Computed values

HSE06@PBE run on Zn2GeSiN4 (Pc, no. 7), ε_biax = +1% in the (100) plane finished: calculated energy band gap = 3.81 eV
DFT-PBEsol run on Li5NCl2 (R-3m), +1.5% uniaxial strain along [1-100], other dimensions held finished: lowest Γ-point phonon frequency excluding acoustic modes (imaginary reported as negative) = 100.7 cm-1, average high-frequency dielectric constant = 3.717, directionally averaged long-wavelength refractive index = 1.928
PBE+D3(BJ) run on BiSbTe3 (R3m, no. 160), ε_biax = -2.25% in the (0001) plane finished: unit-cell edge length a = 4.233 Å, cell length c = 30.80 Å, ρ = 7.437 g cm⁻³, mean nearest-neighbour distance = 3.042 Å, shortest center-to-vertex distance in the Bi coordination polyhedron = 3.044 Å, longest center-to-vertex distance in the Bi coordination polyhedron = 3.218 Å
DFT-PBEsol run on Ti3Ta2Ru4Cu (P4mm) finished: unit-cell edge length a = 3.055 Å, cell length c = 15.62 Å, ρ = 11.09 g cm⁻³, mean nearest-neighbour distance = 2.642 Å
DFT-PBE run on Pb3HfTi2O9 (lead hafnium titanium oxide) (Cm, no. 8) finished: orientationally averaged effective hole mass (harmonic average) = 0.506 m_e
DFT-PBEsol run on Hf2N2S (Immm) finished: calculated lowest direct bandgap = 2.002 eV
LAK run on W3MoSe8 (tungsten molybdenum selenide) (P63/mmc, no. 194) (remark: doubtful: it includes the strain energy of another functional's geometry) finished: formation energy from the elements = -0.51 eV per atom
SevenNet-l3i5 (machine-learned potential) run on Nb2PtCu (P4/mmm) finished: formation energy from the elements = -0.21 eV per atom
DFT-PBEsol run on TiSi3O8 (C2/m, no. 12) (remark: doubtful) finished: average electron effective mass = 2.28 m_e
r2SCAN+rVV10 run on Li5Cl4Br (I4/mmm), at 4 GPa (remark: without LO-TO splitting) finished: maximum zone-center phonon frequency (no LO-TO splitting) = 409 cm-1 [experiment: LiBr0.2Cl0.8 (alloy, Fm-3m): highest zone-centre phonon = 189 cm⁻¹ (film, 295 K, far-infrared transmission minimum)]
BLYP run on PtNi7Si4 (P-3m1), at 5 GPa finished: density of states within about 0.4 eV of the Fermi energy = 0.477 states/eV per atom
DFT-PBEsol run on In4PAs3 (Pc) finished: average volume per atom = 27.5 Å3/atom
DFT-PBEsol run on Ga7AlP2As6 (R3, no. 146), ε_biax = +2.4% in the (0001) plane finished: average volume per atom = 20.9 Å3/atom
PBE+rVV10L run on Bi4As (bismuth arsenide) (I4/mmm, no. 139) finished: average volume per atom = 28.6 Å3/atom
PET-OMat-S (machine-learned potential) run on In3As2Sb (Imm2, no. 44) finished: average volume per atom = 31.8 Å3/atom
PET-OMat-S (machine-learned potential) run on H2PbNi2As2O10 (C2/m, no. 12) (remark: not the ground state; without LO-TO splitting) finished: maximum zone-center phonon frequency (no LO-TO splitting) = 3422 cm-1
rVV10 run on MgGeO2 (P4/nmm, no. 129) finished: average electron effective mass = 0.43 m_e
PET-OMat-S (machine-learned potential) run on Ru6MoSi6 (ruthenium molybdenum silicide) (P6/mmm, no. 191) finished: formation energy from the elements = -0.23 eV per atom
PBE+D3(BJ) run on MgSn5O6 (magnesium tin oxide) (Cm, no. 8) finished: orientationally averaged effective hole mass (harmonic average) = 0.876 m_e
SevenNet-0 (machine-learned potential) run on Ir3Co5 (Fmm2) finished: compression modulus = 240 GPa
rigid-ion Morse (force field) run on SnO2, sheet, -1% uniaxial strain in its plane, at right angles to a shortest lattice vector finished: energy relative to the unstrained structure = 1.410 meV per atom, uniaxial stress (tension positive) = -1.501 N/m
DFT-PBEsol run on Ga2Al3P2As3 (R3m, no. 160), +1% uniaxial strain parallel to [1-100] finished: mean ε_trans = -0.245 %
DFT (r2SCAN) run on Ga2AlAsSb2 (Imm2, no. 44), (001) biaxial strain, ε∥ = -3%, ε⊥ = 0 finished: mean nearest-neighbour distance = 2.519 Å, shortest center-to-vertex distance in the Ga coordination polyhedron = 2.468 Å, longest center-to-vertex distance in the Ga coordination polyhedron = 2.581 Å
DFT-PBEsol run on Ba2ZrTiO6 (barium zirconium titanium oxide) (Fm-3m, no. 225) finished: ρ = 6.263 g cm⁻³, mean nearest-neighbour distance = 2.170 Å, unit-cell edge length a = 8.146 Å, ⟨dNN⟩ (Ba site, 8-fold coordination) = 2.881 Å
DFT-PBE run on Ta5Ge3 (I4/mcm), +0.75% biaxial strain in the (001) plane finished: unit-cell edge length a = 6.716 Å, cell length c = 12.03 Å, ρ = 13.74 g cm⁻³, mean nearest-neighbour distance = 2.660 Å, shortest center-to-vertex distance in the Ge coordination polyhedron = 2.599 Å, longest center-to-vertex distance in the Ge coordination polyhedron = 3.008 Å [experiment: unstrained Ta5Ge3 (α, I4/mcm): a = 6.599, c = 12.01 Å]
DFT-PBE run on Ru2Al9 intermetallic (P21/c, no. 14), 6 GPa finished: density of states within about 0.4 eV of the Fermi energy = 0.371 states/eV per atom
WC run on LuY intermetallic (Pm-3m, no. 221) finished: density of states within about 0.2 eV of the Fermi energy = 2.058 states/eV per atom, mean Fermi speed = 2.716 10⁵ m/s
DFT-PBE run on LaYGa2O6 (lanthanum yttrium gallium oxide) (R32, no. 155) (remark: doubtful) finished: orientationally averaged effective hole mass (harmonic average) = 1.652 m_e
LAK run on Li3WCl6 (lithium tungsten chloride) (Fm-3m, no. 225) (remark: doubtful: it includes the strain energy of another functional's geometry) finished: formation energy from the elements = -1.26 eV per atom
MS2 run on titanium nitride iodide (TiNI), sheet, uniaxial strain εxx = +1%, x ∥ shortest lattice vector finished: calculated energy band gap = 0.16 eV
MACE-MPA-0 (machine-learned potential) run on HfZr3Mo2N6 (hafnium zirconium molybdenum nitride) (P-3m1, no. 164) finished: average volume per atom = 11.7 Å3/atom
DFT-PBEsol run on CdPbSe2 (cadmium lead selenide) (P4mm, no. 99), 4 GPa finished: density of states within about 0.2 eV of the Fermi energy = 0.213 states/eV per atom, mean Fermi speed = 4.242 10⁵ m/s